damiaoite (In$_{2}$Pt) / DFT-PBEsol / electronic density of states near the Fermi level (within about 0.4 eV) 0.385 states/eV per atom
Al$_{6}$Pd$_{4}$Ca (P$\bar{6}$m2), neutral Al vacancy (11-fold site), supercell of 33 atoms / DFT (r2SCAN) / electronic density of states near the Fermi level (within about 0.4 eV) 0.356 states/eV per atom
SrCdSbBr (R-3m), Se substituting for Sb, 1 in 8 / r2SCAN+D3(BJ) (remark: doubtful: the moment doesn't fit the electron count, so bands are partly filled on this k-mesh) / total spin magnetic moment of the cell 0.706 μ_B / maximum site-projected spin moment 0.043 μ_B
Al7P3As3Sb (Imm2), neutral P vacancy (site 1 of 3), 28-atom cell, from the pure elements / optB88-vdW (remark: doubtful: it includes the strain energy of another functional's geometry) / defect formation enthalpy ΔH$_{f}$ 3.8 eV
Ti4MoC4 (I4/m) / DFT-PBEsol / incompressibility 236 GPa
AgNa$_{2}$P (Cmcm), substitutional Hg impurity at the Na site, 1-in-16 replacement / DFT (LDA) (remark: doubtful: it includes the strain energy of another functional's geometry) / substitution energy 1.2 eV
NiCu$_{2}$AsS$_{4}$ (I$\bar{4}$2m) / DFT-PBEsol (remark: without LO-TO splitting) / ω$_{max}$(Γ) 345 cm^-1
PtIr$_{3}$ (I4/mmm), (100) facet, 5.8 Å slab / DFT (r2SCAN) / electronic density of states near the Fermi level (within about 0.2 eV) 1.305 states/eV per atom
BaZn2 (Imma), (110) surface, 10.5 Å film / AM05 / calculated energy gap 0.0 eV
ordered MnAs$_{0.5}$Sb$_{0.5}$ (P$\bar{6}$m2), (11$\bar{2}$0) facet, 3.7 Å slab / HISS / electronic density of states near the Fermi level (within about 0.2 eV) 0.285 states/eV per atom / maximum site-projected spin moment 4.351 μ_B
Ga$_{3}$NAs$_{2}$ (Pmm2), neutral As vacancy (site 1 of 3), supercell of 24 atoms / PBE0 / calculated widest gap in the density of states around E$_{F}$ 0.243 eV / calculated occupied-unoccupied gap 0.000 eV
Sc4Sb3Se (Cmmm), neutral H interstitial, 32-atom cell, from the pure elements / DFT (r2SCAN) / defect formation enthalpy ΔH$_{f}$ 0.6 eV
Zn$_{7}$NiY$_{2}$ (P$\bar{4}$m2), neutral Zn vacancy (site 4 of 5), supercell of 30 atoms / DFT (r2SCAN) / mean outward NN displacement Δr around the defect -0.274 Å / largest host-atom relaxation distance 0.519 Å
orthorhombic Bi$_{2}$S$_{3}$ / PET-OMAD-S+D3(BJ) (machine-learned potential) / V/N 23 Å³ per atom [experimental value: volume = 25.36 Å³/atom (diffraction)]
InAl2N3 (Cc), (010) surface, 9.7 Å film / r2SCAN+D3(BJ) / calculated smallest direct gap 1.957 eV
CdNa$_{2}$SiSe$_{4}$ (I$\bar{4}$2m) / r2SCAN+D3(BJ) (remark: doubtful: it includes the strain energy of another functional's geometry) / enthalpy of formation -0.9 eV/atom